With hybrid DFT (HSE06), we obtain for KLi2F3 (space group I4/mmm, no. 139) a computed largest spacing between adjacent energy levels near the Fermi level of 9.333 eV and a computed energy gap between occupied and unoccupied states of 9.333 eV.
Calculations on InGa2Al3Sb6 (space group Pm, no. 6) with DFT (LDA) yield a computed largest spacing between adjacent energy levels near the Fermi level of 0.436 eV and a computed energy gap between occupied and unoccupied states of 0.436 eV.
Calculations on a substitutional Se impurity at the Si site (Se_Si) (site 1 of 2) in alpha-silicon nitride (site fraction 1/12) with hybrid DFT (HSE06) yield a computed largest spacing between adjacent energy levels near the Fermi level of 3.650 eV and a computed energy gap between occupied and unoccupied states of 3.650 eV. In experiments on undoped Si3N4 (P31c), the optical gap is 5.6 eV (powder, diffuse reflectance edge).
Calculations on a substitutional S impurity at the Se site (S_Se) (site 2 of 5) in HfSn4Se10 (space group P-3m1, no. 164) (10% S substitution) with HSE06+D3 yield a computed largest spacing between adjacent energy levels near the Fermi level of 1.386 eV and a computed energy gap between occupied and unoccupied states of 1.386 eV.
With r²SCANh, we obtain for enargite-type copper thiophosphate a computed largest spacing between adjacent energy levels near the Fermi level of 2.067 eV and a computed energy gap between occupied and unoccupied states of 2.067 eV.
With DFT (r2SCAN), we obtain for Ge8Ru2AsP7 (space group P1, no. 1) (pair in the middle configuration) a computed largest spacing between adjacent energy levels near the Fermi level of 1.223 eV and a computed energy gap between occupied and unoccupied states of 1.223 eV.
With MS0, we obtain for InSbO3 (space group R3m, no. 160) a computed largest spacing between adjacent energy levels near the Fermi level of 3.175 eV and a computed energy gap between occupied and unoccupied states of 3.175 eV.
With CAM-B3LYP, we obtain for a neutral Ga-on-In antisite defect (Ga_In) (next to 3 As and 1 P) in In3Ga5P2As6 (space group C2, no. 5) (32 atoms/cell) a computed largest spacing between adjacent energy levels near the Fermi level of 3.220 eV and a computed energy gap between occupied and unoccupied states of 3.220 eV.